DFT results

SnSr2Te3 (space group Imm2) by r2SCAN meta-GGA => computed Eg (direct) 1.09 eV
KSi2P3 (space group C2/c) by HSE06 hybrid DFT => computed Eg (direct) 1.76 eV
NaSbO3 (space group R-3c) by HSE06 hybrid DFT => computed Eg (direct) 2.82 eV [measured: NaSbO3 (ilmenite, R-3): band gap = 3.6 eV]
K4HgAs2 (space group R-3m) by HSE06 hybrid DFT => computed Eg (direct) 1.43 eV
K3TlAl4Te8 (space group Cc) by HSE06 hybrid DFT => computed Eg (direct) 2.62 eV
AgYBaTe3 (space group Cmcm) by HSE06 hybrid DFT => computed Eg (direct) 1.68 eV
In5CuSe8 (space group F-43m) by HSE06 hybrid DFT => computed Eg (direct) 0.40 eV [measured: In5CuSe8 (P-42m): band gap = 1.32 eV (film)]
InVO4 (space group I41/a) by HSE06 hybrid DFT => computed Eg (direct) 3.27 eV
In2Ge2O7 (space group Fd-3m) by HSE06 hybrid DFT => computed Eg (direct) 3.18 eV, crystal density 7.05 g/cc, E_compound − E_competing phases 30 meV per atom [measured: In2Ge2O7 (C2/m): band gap = 4.43 eV]
BaAl4O7 (space group Pnma) by HSE06 hybrid DFT => computed Eg (direct) 6.27 eV
BPO4 (space group Pc) by PBE0 => computed Eg (direct) 10.07 eV, crystal density 2.76 g/cc [measured: BPO4 (high-cristobalite type, I-4): density = 2.76 g/cm³ (flotation)]
Cd4Te6O13Cl6 (space group P-1) by HSE06 hybrid DFT => computed Eg (direct) 4.73 eV